{"compound": "monoclinic Zr₃Ti₄NbN₈", "space_group": "Pm", "system": "sulfur replacing nitrogen (S_{N}) (site 3 of 8), 12.5% S doping", "method": "vdW-DF-C09", "mean density of states in a window of roughly ±0.4 eV centred on E_F [states/eV per atom]": 0.368}
{"compound": "rhombohedral MgZnO₂", "space_group": "R3m", "system": "(112̄0) surface plane, 6.5 Å slab", "method": "PBE", "computed direct gap E_g,dir [eV]": 2.141, "observed": "MgZnO2 (alloy, P63mc): band gap = 4.5 eV (film)"}
{"compound": "hexagonal MgYAg", "space_group": "P6̄2m", "system": "(101̄0) surface plane, 6.5 Å slab", "method": "PBEsol", "E_vac − E_F [eV]": 3.15}
{"compound": "orthorhombic HfZrGe₂", "space_group": "Pmmn", "method": "PBE", "cell parameter a [angstrom]": 3.967, "lattice constant b [angstrom]": 7.629, "c-axis lattice parameter [angstrom]": 5.069, "calculated density [g/cm3]": 8.982, "mean nearest-neighbour (NN) spacing [angstrom]": 2.754, "minimum interatomic distance [angstrom]": 2.751}
{"compound": "orthorhombic Cd₄S₃Te", "space_group": "Pmm2", "method": "PBE", "formation energy from the elements [eV/atom]": -0.57}
{"compound": "orthorhombic lithium cuprate (Li₂CuO₂)", "space_group": "Immm", "method": "PBE", "remark": "doubtful", "mean density of states in a window of roughly ±0.4 eV centred on E_F [states/eV per atom]": 0.446}
{"compound": "copper (Cu)", "system": "(111) surface plane, 8.2 Å slab", "method": "PBEsol", "specific surface energy [J/m2]": 1.65, "observed": "Cu (Fm-3m): mean surface energy = 1.67 J/m² (near melting point)"}
{"compound": "orthorhombic InGaAlSb₃", "space_group": "Pmm2", "system": "silicon replacing antimony (Si_{Sb}) (site 4 of 6), sublattice concentration 1/12", "method": "PBEsol", "substitutional energy [eV]": 1.01}
{"compound": "orthorhombic RuNiGe₂", "space_group": "Pmn2₁", "system": "(100) surface plane, 7.9 Å slab", "method": "LDA", "E_vac − E_F [eV]": 4.86}
{"compound": "ScCu2InO4", "space_group": "C2/m", "method": "PBEsol", "remark": "doubtful: it includes the strain energy of another functional's geometry", "formation energy from the elements [eV/atom]": -1.75}
{"compound": "HfSi", "space_group": "P63/mmc", "method": "PBE", "average volume per atom [Å³/atom]": 20.2, "observed": "HfSi (Pnma): volume = 16.97 Å³/atom (diffraction)"}
{"compound": "cubic Li₂AgGe", "space_group": "Fm3̄m", "system": "(110) surface plane, 4.4 Å slab", "method": "r2SCAN", "mean density of states in a window of roughly ±0.2 eV centred on E_F [states/eV per atom]": 0.445}
{"compound": "trigonal HfSiC₂", "space_group": "P3m1", "system": "neutral silicon-on-hafnium antisite defect (Si_{Hf}) (site 2 of 3), supercell size: 36 atoms", "method": "PBE0@PBE", "computed max. energy gap near E_F [eV]": 2.382, "computed energy gap between occupied and unoccupied states [eV]": 2.382}
{"compound": "orthorhombic Pd₂GeSi", "space_group": "Pmn2₁", "system": "(100) surface plane, 3.5 Å slab", "method": "WC", "remark": "doubtful: it includes the strain energy of another functional's geometry", "specific surface energy [J/m2]": 1.43}
{"compound": "Ba2SnTiO6", "space_group": "Amm2", "method": "PBEsol", "average volume per atom [Å³/atom]": 13.5}
{"compound": "rhombohedral PdPtSTe", "space_group": "R3m", "system": "phosphorus replacing sulfur (P_{S}), sublattice concentration 1/7", "method": "r²SCAN+D3(BJ)", "substitutional energy [eV]": -0.21}
{"compound": "L12 FePd3", "space_group": "Pm-3m", "system": "(111) surface, 8.8 Å film", "method": "PBEsol", "mean nearest-neighbour (NN) spacing [angstrom]": 2.611, "film thickness measured between the outermost atomic centers [angstrom]": 6.655, "minimum interatomic distance [angstrom]": 2.601}
{"compound": "tetragonal TiNbN₂", "space_group": "I4₁/amd", "system": "(001) surface plane, 6.4 Å slab", "method": "PBEsol", "specific surface energy [J/m2]": 1.49}
{"compound": "monoclinic LGSe (LiGaSe₂)", "space_group": "Cm", "method": "PET-OMAD-S (machine-learned potential)", "largest normal-mode wavenumber at the simulation cell's Brillouin-zone center [1/cm]": 440.8}
{"compound": "trigonal Hf₂ZrS₃Se₃", "space_group": "P3m1", "system": "neutral selenium-on-hafnium antisite defect (Se_{Hf}) (next to 3 S and 3 Se), supercell size: 36 atoms", "method": "HSEsol", "computed max. energy gap near E_F [eV]": 0.613, "computed energy gap between occupied and unoccupied states [eV]": 0.613}
{"compound": "B20 AlPt", "space_group": "P213", "system": "(001) surface, 4.9 Å film", "method": "r2SCAN", "remark": "doubtful: it includes the strain energy of another functional's geometry", "specific surface energy [J/m2]": 1.52}
{"compound": "vanadium dioxide (VO₂)", "system": "slab model of the (100) surface, thickness ~11 Å, Se replacing the outermost O atoms", "method": "r2SCAN", "mean density of states in a window of roughly ±0.2 eV centred on E_F [states/eV per atom]": 0.361, "spin polarisation of the electronic states near the Fermi level [%]": 86.73, "largest local magnetic moment (spin contribution) [μB]": 1.406}
{"compound": "tin diselenide (SnSe₂)", "system": "neutral vacancy on the selenium sublattice (V_{Se}) in a sheet, supercell size: 36 atoms", "method": "PBE+D3(BJ)", "remark": "doubtful", "total spin moment m_s of the cell [μB]": 0.397, "largest local magnetic moment (spin contribution) [μB]": 0.028}
{"compound": "β-brass (CuZn)", "space_group": "Pm3̄m", "system": "(110) surface plane, 8.2 Å slab", "method": "PBEsol", "E_vac − E_F [eV]": 4.76}